Calculated properties

ilmenite-type VCuO3 in No. 148, gap: HSE06, wavelength: 589, thickness: 500
functional: r²SCAN with independent particles and HSE06's gap, where absorption reaches 1 per μm
remark: by direct transitions alone, 0.03 eV above the indirect gap
absorption onset (α = 1 μm⁻¹): 1.49 eV

AlCaB4 in No. 65
functional: r²SCAN, for the best-conducting or the mean polarisation
interband onset energy (interband ε₂ = 1, best-conducting or average polarisation): 0.53 eV

AlTlF4 in No. 123
functional: r²SCAN+rVV10
E_form: -3.28 eV/atom

YCuC in P63/mmc
functional: DFT-r2SCAN
volume per atom: 13.8 Å³ per atom

SrAuSb in P63/mmc
functional: DFT-r2SCAN
volume per atom: 28.3 Å³ per atom
experimental value: volume 27.40 Å³/atom (diffraction)

Nb2KS4 in No. 187
functional: r²SCAN+rVV10
localised surface plasmon Q factor (−ε1/ε2) for 633 nm light: 0.00
optical reflectivity at a wavelength of 633 nm: 28 %
visible light transmission (VLT) at 10 nm film thickness: 58 %
reflectance difference between polarizations at 633 nm: 10 points

Sb2Te3 in No. 12
functional: rev-vdW-DF2
crystallographic density Dx: 6.30 g/cm3
energy relative to the most stable decomposition products: -17 meV/atom
experimental value: Sb2Te3 (R-3m): density 6.488 g/cm³

Y2Tl5O2 in I4/mmm
functional: r²SCAN+rVV10
E_form: -1.51 eV/atom